Computed values

DFT-HSE06 run on RuAl2 in Fddd, at 3 GPa finished: lowest optical-branch frequency at the BZ center (negative for an imaginary mode) = 138.9 cm-1
DFT-HSE06 run on LuAuO₂ in P6₃/mmc, at the lattice parameters of ScAuO₂ finished: theoretical band gap = 3.04 eV
DFT-r2SCAN run on Sr4As2O in I4mm finished: lowest optical-branch frequency at the BZ center (negative for an imaginary mode) = 50.74 cm-1, mean electronic dielectric constant ε_∞ = 6.704, directionally averaged long-wavelength refractive index = 2.589
DFT-HSE06 run on TaRuO₄ in Cmmm finished: lowest optical-branch frequency at the BZ center (negative for an imaginary mode) = 62.35 cm-1
WC run on CsSr₂F₅ in I4/mmm finished: lowest optical-branch frequency at the BZ center (negative for an imaginary mode) = -65.29 cm-1
PET-OMAD-S (machine-learned potential) run on InP (indium phosphide) in P4₂/mnm (remark: without LO-TO splitting) finished: highest Γ-point phonon frequency = 338 cm-1 [lab value: InP (zinc blende, F-43m): highest zone-centre phonon 305 cm⁻¹ (single crystal, 300 K, Raman scattering)]
DFT-PBEsol run on InAl₃SbAs₃ in P3m1 finished: harmonic average of the effective mass of holes over crystal directions = 0.195 m_e, arithmetic mean of the Voigt and Reuss shear moduli = 31.36 GPa, Hill-averaged Young's modulus = 80.50 GPa, elastic stiffness coefficient c11 = 107.5 GPa, elastic stiffness coefficient c12 = 43.00 GPa
DFT-r2SCAN run on Fe2Ni2Ga in R-3m finished: average volume per atom = 11.6 A^3/atom
DFT-r2SCAN run on ZnO (zinc oxide) in P3m1 finished: lowest optical-branch frequency at the BZ center (negative for an imaginary mode) = 49.46 cm-1, average lattice thermal conductivity at 300 K = 35.45 W/(m K), κ_L perpendicular to c at 300 K = 37.79 W/(m K), average lattice thermal conductivity of the isotopically pure crystal at 300 K = 39.11 W/(m K) [lab value: ZnO (P63mc): thermal conductivity 0.6 W/(cm K), or 60 W/(m K); ZnO (wurtzite, P63mc): thermal conductivity 60 W/(m K) (in the basal plane)]
PET-MAD-S 1.6 (machine-learned potential) run on Zr₃C₂Si in P6₃/mmc finished: elastic stiffness coefficient c44 = 122.4 GPa, Hill-averaged Poisson ratio = 0.261, polycrystalline longitudinal elastic wave velocity v_l = 6.965 km s⁻¹, v_t (polycrystal) = 3.963 km s⁻¹, elastic Debye temperature θ_D = 528.5 K
DFT-r2SCAN run on ordered Mg₀.₂₅Zn₀.₇₅Se in P4̄m2 (remark: without LO-TO splitting) finished: highest Γ-point phonon frequency = 333 cm-1
WC run on Sc₄ZrO₄ in I4/m finished: density of electronic states g(E) within roughly 0.2 eV on either side of the Fermi level = 0.457 states/eV per atom
DFT-HSE06 run on YB in R3̄m finished: theoretical band gap = 0.00 eV
PET-OMat-S+D3(BJ) (machine-learned potential) run on wolframite-type scandium tantalate in P2/c, under uniaxial strain of -2% in the [100] direction finished: average volume per atom = 11.7 A^3/atom
r2SCAN0 run on NaCaAsO₄ in I4̄ finished: theoretical band gap = 6.35 eV
DFT-PBEsol run on Zr₂GaSb₃ in P4̄m2 finished: density of electronic states g(E) within roughly 0.2 eV on either side of the Fermi level = 0.361 states/eV per atom, arithmetic mean of the Voigt and Reuss shear moduli = 71.09 GPa, Hill-averaged Young's modulus = 172.9 GPa, elastic stiffness coefficient c11 = 178.6 GPa, elastic stiffness coefficient c12 = 65.77 GPa, elastic stiffness coefficient c13 = 56.92 GPa
MACE-MPA-0 (machine-learned potential) run on PtBiTe in Pmn2₁ finished: average volume per atom = 26.9 A^3/atom
HSE06+D3(BJ) run on 3R-niobium disulfide in R3m finished: density of electronic states g(E) within roughly 0.2 eV on either side of the Fermi level = 0.698 states/eV per atom, ⟨v_F⟩ = 3.003 10⁵ m/s
DFT-PBEsol run on LuGaO₃ in R32 finished: harmonic average of the effective mass of holes over crystal directions = 2.012 m_e, arithmetic mean of the Voigt and Reuss shear moduli = 72.00 GPa, Hill-averaged Young's modulus = 191.0 GPa, elastic stiffness coefficient c11 = 309.4 GPa, elastic stiffness coefficient c12 = 152.1 GPa
DFT-PBEsol run on MgCdHg₂Te₄ in P4̄2m finished: arithmetic mean of the Voigt and Reuss shear moduli = 13.30 GPa, Hill-averaged Young's modulus = 35.92 GPa, elastic stiffness coefficient c11 = 51.03 GPa, elastic stiffness coefficient c12 = 35.09 GPa, elastic stiffness coefficient c13 = 34.64 GPa
DFT-r2SCAN run on Mg₂Pd₃As in R3̄m finished: density of electronic states g(E) within roughly 0.2 eV on either side of the Fermi level = 0.487 states/eV per atom
DFT-PBEsol run on zinc aluminate spinel, ε_biax = -3% in the (110) plane finished: average volume per atom = 9.1 A^3/atom [lab value: unstrained ZnAl2O4 (Fd-3m): volume 9.46 Å³/atom (diffraction)]
DFT-HSE06 run on CsRbCd₂As₂ in P4mm finished: theoretical band gap = 0.86 eV
DFT-HSE06 run on SrIrCuZn in R3m finished: average volume per atom = 21.5 A^3/atom
rev-vdW-DF2 run on Na₅H₃F₂ in C2/m finished: harmonic average of the effective mass of holes over crystal directions = 1.206 m_e
DFT-r2SCAN run on Y2ZrCu3 in P-3m1 finished: average volume per atom = 19.5 A^3/atom
DFT-r2SCAN run on Sn₂SiC in P3m1 finished: lattice constant a = 3.889 Å, lattice parameter c = 6.547 Å, calculated density = 5.373 g/cm^3, avg. NN distance r_NN = 2.314 Å, d_min(C–first shell) = 2.214 Å, longest C–neighbour distance in the first coordination sphere = 2.334 Å
SevenNet-0 (machine-learned potential) run on SiGeN₂O in P2₁ finished: enthalpy of formation = -1.14 eV per atom
DFT-r2SCAN run on Zr₂Ru in I4/mmm finished: room-temperature resistivity = 26.1 μΩ·cm
DFT-HSE06 run on ordered Cd₀.₅Hg₀.₅S in I4̄2d, ε_biax = +1.5% in the (100) plane finished: average volume per atom = 25.9 A^3/atom
DFT-PBEsol run on Rb₂MnI₄ in I4/mmm, -2.25% biaxial (001) strain at constant perpendicular cell length finished: magnetic moment = 0.00 μB per atom
DFT-PBEsol run on MgAs₂ in I4₁22 (remark: doubtful) finished: mean electronic dielectric constant ε_∞ = 11.80, average lattice thermal conductivity at 300 K = 4.316 W/(m K), κ_L perpendicular to c at 300 K = 3.610 W/(m K), κ_L,c(300 K) = 5.727 W/(m K), average lattice thermal conductivity of the isotopically pure crystal at 300 K = 4.341 W/(m K), directionally averaged long-wavelength refractive index = 3.434